Simulation summary

Pt4Cu2Se3S3 (P3m1) was studied in MACE-MPA-0 (machine-learned potential), where its ΔEf equals -0.24 eV per atom.
Br6 Mg1 Mn1 (P312) was studied in WC, where its magnetic moment per atom equals 0.38 μB per atom.
F6 Li1 P1 Rb2 (Fm-3m) was studied in rVV10, where its ΔEf equals -2.64 eV per atom.
S2 Se4 V3 (P3m1) was studied in LDA, where its magnetic moment per atom equals 0.21 μB per atom.
Al1 Ce1 Mg3 Ni1 (Cmcm) was studied in HSE (remark: doubtful: it relaxed to a cell whose proportions differ from the given one's by over 8%), where its density of states within about 0.4 eV of the Fermi energy equals 0.582 states/eV per atom, its spin polarization around the Fermi energy equals -1.18 % and its largest single-site spin moment (m_max) equals 1.144 μ_B.
Within HSE, tetragonal CaTiO3 is found to have a cell volume per atom of 11.1 Å3/atom. In experiments on it, the volume is 11.76 Å³/atom (298 K, diffraction).
Within r²SCAN, Ag1 Au1 Bi2 Sr2 (P-4m2) is found to have a computed energy band gap of 0.00 eV.
Within PBEsol+DMFT, Ag1 Mo1 Ni1 Rh1 (P4mm) is found to have a largest screened d-shell local moment in the paramagnetic phase of 0.227 μ_B, an instantaneous d-shell moment (maximum over sites) of 1.786 μ_B and a quasiparticle mass renormalization of 1.364.
Al6 Co1 Cu3 Ni2 (Pm) (+3% biaxial strain in the (001) plane) was studied in HSE, where its computed energy band gap equals 0.00 eV.
Within GGA-PBEsol, CoNi4Ag3 (P4mm) is found to have a density of states within about 0.2 eV of the Fermi energy of 1.074 states/eV per atom, a spin polarization around the Fermi energy of -67.21 % and a largest single-site spin moment (m_max) of 1.780 μ_B.
Within PET-OMAD-S+D3(BJ) (machine-learned potential), As4 Te5 (P21/m) (at 0.5 GPa) is found to have a cell volume per atom of 26.6 Å3/atom.
Nb1 Se2 (R3m) was studied in LDA, where its density of states within about 0.2 eV of the Fermi energy equals 0.723 states/eV per atom.
Within GGA-PBEsol, Ir4 Mg3 Si1 (I4/mmm) is found to have a ΔEf of -0.45 eV per atom.
A 2D slab of Se1 Sn2 Te1 was studied in GGA-PBEsol (remark: doubtful), where its electron band mass equals 0.09 m₀.
O4 Rb3 Re1 (Imm2) (+2.4% uniaxial strain along [001]) was studied in GGA-PBEsol, where its strain-induced change in total energy equals 0.815 meV per atom and its uniaxial stress (tension positive) equals 0.597 GPa.
B5AlN4P2 (R3) (+1% biaxial strain in the (0001) plane) was studied in PET-MAD-S 1.6 (machine-learned potential), where its cell volume per atom equals 9.1 Å3/atom.
SrBa2Te3 (P-3m1) (on the lattice of SrPb2Te3) was studied in mTASK, where its harmonic average of the effective mass of holes over crystal directions equals 0.401 m₀.
Within HSE, Cl2 Li1 O4 Sb3 (Amm2) is found to have a cell volume per atom of 16.5 Å3/atom.
Hf1 N1 V2 (Cmc21) was studied in r²SCAN, where its volumetric mass density equals 9.212 g/cc, its mean nearest-neighbor separation equals 1.999 Å, its unit-cell edge length a equals 3.097 Å, its unit-cell parameter b equals 14.08 Å, its c equals 4.867 Å and its mean distance between the V site and its first-shell neighbors equals 1.989 Å.
I2 Sr2 Te1 (R-3m) was studied in rVV10, where its cell volume per atom equals 42.0 Å3/atom.
Ni1 O3 Zr1 (R-3) was studied in GAM, where its electron band mass equals 2.26 m₀.
Within GGA-PBEsol, Zr4NbC3N2 (R-3m) is found to have a cell volume per atom of 12.0 Å3/atom.
Au2 Ni1 Sn1 (R3m) (+1.8% shear strain between [1-100] and [0001]) was studied in PBEsol+SOC, where its computed energy band gap equals 0.00 eV.
Within SevenNet-0 (machine-learned potential), C3 O1 Sn4 (Cmmm) (remark: doubtful: it relaxed to a cell whose proportions differ from the given one's by over 8%) is found to have a cell volume per atom of 14.9 Å3/atom.